At the rev-vdW-DF2 level, B$_{2}$Se$_{3}$ (R$\bar{3}$c) (remark: without LO-TO splitting) shows a highest phonon wavenumber at q = 0 (without LO–TO splitting) of 741 cm^-1.

At the GGA-PBEsol level, GaAlN$_{2}$ (P3m1) ((0001) plane strained biaxially by +2%) (remark: without LO-TO splitting) shows a highest phonon wavenumber at q = 0 (without LO–TO splitting) of 684 cm^-1.

At the PET-OMat-S (machine-learned potential) level, Sr$_{3}$Hf$_{3}$Al$_{2}$C$_{2}$ (P$\bar{4}$m2) (remark: without LO-TO splitting) shows a highest phonon wavenumber at q = 0 (without LO–TO splitting) of 604 cm^-1.

At the PET-OMAD-S (machine-learned potential) level, In$_{4}$Ga$_{2}$N$_{3}$As$_{3}$ (Cm) (remark: without LO-TO splitting) shows a highest phonon wavenumber at q = 0 (without LO–TO splitting) of 477 cm^-1.

At the PET-OMat-S (machine-learned potential) level, Ta$_{2}$TiVB$_{4}$ (P2/m) (remark: without LO-TO splitting) shows a highest phonon wavenumber at q = 0 (without LO–TO splitting) of 660 cm^-1.

According to MACE-MPA-0 (machine-learned potential), hcp Ti ((0001) in-plane biaxial strain of +1%, no out-of-plane cell relaxation) (remark: without LO-TO splitting) has a highest phonon wavenumber at q = 0 (without LO–TO splitting) of 109 cm^-1.

According to GGA-PBEsol, fluorite-type CoSi$_{2}$ (Fm$\bar{3}$m) (remark: without LO-TO splitting) has a highest phonon wavenumber at q = 0 (without LO–TO splitting) of 345 cm^-1.

According to GGA-PBE, PtNiSi (F$\bar{4}$3m) (remark: without LO-TO splitting) has a highest phonon wavenumber at q = 0 (without LO–TO splitting) of 265 cm^-1.

According to GGA-PBEsol, NaLaZr2O6 (Amm2) (remark: without LO-TO splitting) has a highest phonon wavenumber at q = 0 (without LO–TO splitting) of 758 cm^-1.

At the MACE-MPA-0 (machine-learned potential) level, IrRu$_{3}$Si$_{4}$ (Pm) (remark: without LO-TO splitting) shows a highest phonon wavenumber at q = 0 (without LO–TO splitting) of 402 cm^-1.

According to PET-OMat-S (machine-learned potential), Fe6CoNi (Amm2) (remark: without LO-TO splitting) has a highest phonon wavenumber at q = 0 (without LO–TO splitting) of 302 cm^-1.

According to SevenNet-0 (machine-learned potential), ZrGeO4 (P4/nbm) (remark: without LO-TO splitting) has a highest phonon wavenumber at q = 0 (without LO–TO splitting) of 759 cm^-1. When ZrGeO4 (I41/a) is measured, the highest zone-centre phonon is 802 cm⁻¹ (powder, Raman spectroscopy).